Simulation summary

Tersoff (force field) gives R8 Ge (#148) a volume of 20.9 Å³ per atom. In the lab, Ge (Fd-3m) shows a volume of 22.63 Å³/atom (diffraction).
r2SCAN gives rock-salt ZrC (Fm-3m) (+2.4% biaxial strain in the (110) plane) a volume of 13.6 Å³ per atom. Experimentally, unstrained ZrC (Fm-3m) has a volume of 12.98 Å³/atom (298 K, diffraction).
r2SCAN gives Y3Sc2InN6 (yttrium scandium indium nitride) (#10) a volume of 13.4 Å³ per atom.
SevenNet-l3i5 (machine-learned potential) predicts that wurtz-stannite GaCd2AgS4 has a volume of 24.2 Å³ per atom. Experiment gives GaCd2AgS4 (Pmn21) a volume of 23.30 Å³/atom (293 K, diffraction).
optB88-vdW predicts that Pb2Si4C3Ge3 (#156) (at 0.5 GPa) has a volume of 18.7 Å³ per atom.
PBE predicts that CdTe (cadmium telluride) has a volume of 35.9 Å³ per atom. When it is measured, the volume is 34.01 Å³/atom (diffraction).
r2SCAN predicts that nickeline (NiAs) (P63/mmc) (+1% biaxial strain in the (10-10) plane) has a volume of 14.2 Å³ per atom. Experiment gives unstrained NiAs (P63/mmc) a volume of 14.07 Å³/atom (diffraction).
PBE+SOC predicts that LiAgS (lithium silver sulfide) (#129) has a volume of 16.3 Å³ per atom.
r²SCAN+rVV10 predicts that BiSbSe3 (R3m) has a volume of 28.1 Å³ per atom.
PET-OMat-S (machine-learned potential) predicts that InGaO3 (indium gallium oxide) (#194) has a volume of 12.0 Å³ per atom. Experiment gives it a volume of 11.42 Å³/atom (diffraction).
PBEsol predicts that SnSi3Ge4 (Cm) has a volume of 22.9 Å³ per atom.
SevenNet-l3i5 (machine-learned potential) gives InLiO (indium lithium oxide) (#123) a volume of 13.5 Å³ per atom.
PET-MAD-S 1.6 (machine-learned potential) predicts that Cd3SeTe2 (Imm2) (at 8 GPa) has a volume of 28.7 Å³ per atom.
PBEsol predicts that Ru4CSi3 (#146) has a volume of 12.3 Å³ per atom.
MS2 predicts that YLaH6O6 (#174) (+2.4% biaxial strain in the (0001) plane) has a volume of 9.6 Å³ per atom.
PET-OMat-S (machine-learned potential) gives ZnMg4S2Te3 (#160) a volume of 28.7 Å³ per atom.
optB86b-vdW predicts that Pb2CdSn3Te6 (lead cadmium tin telluride) (#123) (+1% uniaxial strain along [110]) has a volume of 32.5 Å³ per atom.
r²SCAN+D3(BJ) predicts that berndtite (SnS2) (#164) (-0.8% biaxial strain in the (0001) plane) has a volume of 22.7 Å³ per atom.
MACE-MPA-0 (machine-learned potential) predicts that MgB2C2 (Pnnm) has a volume of 9.1 Å³ per atom.
LDA gives LiLaBi2O7 (lithium lanthanum bismuth oxide) (#119) a volume of 14.5 Å³ per atom.
PBEsol predicts that ScInN2 (scandium indium nitride) (#12) (+2% biaxial strain in the (001) plane) has a volume of 12.2 Å³ per atom.
r2SCAN gives Cu a volume of 11.4 Å³ per atom. Experiment gives it a volume of 11.81 Å³/atom (diffraction).
MACE-MPA-0 (machine-learned potential) gives Li2TaNbO6 (R-3) (+1.5% biaxial strain in the (0001) plane) a volume of 11.2 Å³ per atom.
PBEsol predicts that In4P3As (#160) (-1% biaxial strain in the (0001) plane) has a volume of 25.7 Å³ per atom.
PET-OMat-S (machine-learned potential) gives Heusler SnNi2V (#225) (remark: not the ground state) a volume of 13.8 Å³ per atom. When SnNi2V (Fm-3m) is measured, the volume is 13.74 Å³/atom (diffraction).
PBEsol predicts that Sn4SSe3 (Imma) has a volume of 25.5 Å³ per atom.
LDA gives GeSi2 (Imm2) (+0.8% biaxial strain in the (001) plane) a volume of 20.4 Å³ per atom.
PET-MAD-S 1.6 (machine-learned potential) predicts that ZnZrH6 (zinc zirconium hydride) (#166) has a volume of 6.7 Å³ per atom.
PBE+U predicts that Cs2V5O13 (cesium vanadium oxide) (#107) has a volume of 19.9 Å³ per atom.
SevenNet-l3i5 (machine-learned potential) predicts that Li4NbCu3O8 (C2/m) has a volume of 9.9 Å³ per atom.
PBE predicts that the Au-Cu compound AuCu2 (#139) (-1% uniaxial strain along [110]) has a volume of 14.0 Å³ per atom.
PBE predicts that the Zr-V-Cu compound ZrVCu6 (#25) has a volume of 13.5 Å³ per atom.